Simulation summary

Crystal & Space group & Case & Functional & Remark & Highest Γ-point phonon frequency [cm⁻¹] & experiment \\
\hline
CuPt-ordered InGaP2 & R3m & -1% biaxial strain in the (0001) plane & DFT-PBE & without LO-TO splitting & 341 & unstrained InGaP2 (alloy, F-43m): highest zone-centre phonon 372 cm⁻¹ (infrared transmission) \\
In$_2$O (indium oxide) & Pn$\bar{3}$m, cubic & - & PBE+SOC & without LO-TO splitting & 264 & - \\
hexagonal BN & - & - & rev-vdW-DF2 & without LO-TO splitting & 1346 & highest zone-centre phonon 1366 cm⁻¹ (hexagonal, AA' stacking, Raman spectroscopy) \\
YScInN$_3$ (yttrium scandium indium nitride) & P3m1, trigonal & - & PET-OMAD-S (machine-learned potential) & without LO-TO splitting & 599 & - \\